formula  space group  system  theory  remark  result  expt.
α-rhombohedral B  -  uniaxial [11-20] strain of +0.8%  hybrid DFT (HSE06)  -  atomic volume 7.2 Å^3/atom  unstrained B (R-3m): volume = 7.32 Å³/atom (diffraction)
ordered Sn0.5Ge0.5  C2/m, #12  (001)-plane biaxial strain: +1.6%  DFT-PBEsol  -  atomic volume 29.0 Å^3/atom  -
Gd3Cu8Ga4  P63mc  -  PBE+U  -  atomic volume 16.7 Å^3/atom  -
TiGa2F8  C2/m, #12  -  DFT (r2SCAN)  -  atomic volume 13.3 Å^3/atom  -
Mn2O3  R-3, #148  (0001)-plane biaxial strain: -3%  DFT-PBEsol  -  maximum local spin moment 4.497 μB; average in-plane normal stress (+ tensile, − compressive) -5.110 GPa  unstrained Mn2O3 (Pbca): ordered moment = 3.1 μB (for Mn, 2 K, neutron powder diffraction)
InAl2GaSb3As  Pm, #6  -  PET-OMat-S (machine-learned potential)  -  compression modulus 47 GPa  -
FeNb2S6  Cm, #8  uniaxial [010] strain of -0.8%  HSE06+D3  -  atomic volume 18.0 Å^3/atom  -
C10H12N2  Cc  at 1 GPa  PET-OMat-S+D3(BJ) (machine-learned potential)  doubtful: it relaxed to a cell whose proportions differ from the given one's by over 8%; without LO-TO splitting  highest Γ-point phonon frequency 3123 cm^-1  -
C14H8S6  P21/c, #14  at 1 GPa  rVV10  -  atomic volume 12.1 Å^3/atom  C14H8S6 (P21/c) at ambient pressure: volume = 13.42 Å³/atom (298 K, diffraction)
CaBiSe2Br  C2/m, #12  -  DFT-PBEsol  -  me* 0.27 mₑ  -
ZnTe  P6422, #181  (10-10)-plane biaxial strain: -1%  TASK  -  harmonic average of the effective mass of holes over crystal directions 0.256 mₑ  unstrained ZnTe (phase not stated): hole mass = 0.6 m_e (weighted average)
AlGa2  I4/mmm  -  BEEF-vdW  -  near-Fermi-level density of states (DOS, window half-width ≈ 0.2 eV) 0.394 states/eV per atom; ⟨vF⟩ 11.91 10⁵ m/s  -
InCrFCl2  P4/mmm  spins up-up-down  hybrid DFT (HSE06)  -  maximum local spin moment 3.097 μB; magnetic energy difference ΔE vs. the FM-start calculation -10.12 meV per Cr atom  -
Y4IrTe3  Cmmm, #65  P2/m-ordered  DFT (r2SCAN)  doubtful: a label or description may not fit the structure that was computed  near-Fermi-level density of states (DOS, window half-width ≈ 0.4 eV) 0.617 states/eV per atom; energy difference ΔE with respect to the Cmmm ordered configuration 0.000 meV/atom  -
CoFe3N4  Pc, #7  -  MACE-MPA-0 (machine-learned potential)  -  compression modulus 84 GPa  -
K3NaCl8F4  I4/mmm, #139  -  DFT-PBEsol  -  formation energy per atom -1.40 eV per atom  -
CuAlF6  P-3, #147  -  optPBE-vdW  doubtful: it includes the strain energy of another functional's geometry  energy difference ΔE with respect to the R-3 ordered configuration -33.35 meV/atom  -
MoCr3B4  Pm, #6  -  DFT-PBEsol  -  atomic volume 8.7 Å^3/atom  -
RbCr5S8  C2/m  -  revTPSS  -  maximum local spin moment 2.971 μB  -
Mn5Co  P-62m, #189  -  DFT (r2SCAN)  -  unit-cell parameter a 4.264 angstrom; c-axis lattice parameter 3.921 angstrom; calculated density 8.972 g cm⁻³; average nearest-neighbor distance 2.420 angstrom  -
Mg3Zr2TaZn3Sn3  P-1, #2  ordered P-1 structure with 56% unlike-atom pairs  PET-OMAD-S (machine-learned potential)  -  relative energy taking the P-1 atomic ordering with 67% unlike-species pairs as zero -1.685 meV/atom  -
BaZnAlGa2  Imm2, #44  -  PET-OMAD-S (machine-learned potential)  -  formation energy per atom -0.37 eV per atom  -
In3Ga4P4As3  R3m, #160  (0001)-plane biaxial strain: -1.5%  DFT (r2SCAN)  -  atomic volume 23.1 Å^3/atom  -
Cs3K2AuSb2  R-3m, #166  -  PET-OMat-S (machine-learned potential)  -  c44 4.72 GPa; Poisson's ratio (Voigt–Reuss–Hill average) 0.282; longitudinal wave velocity of the polycrystalline aggregate 2.309 km s⁻¹; isotropic aggregate VS 1.272 km s⁻¹; elastic Debye temperature θD 120.8 K  -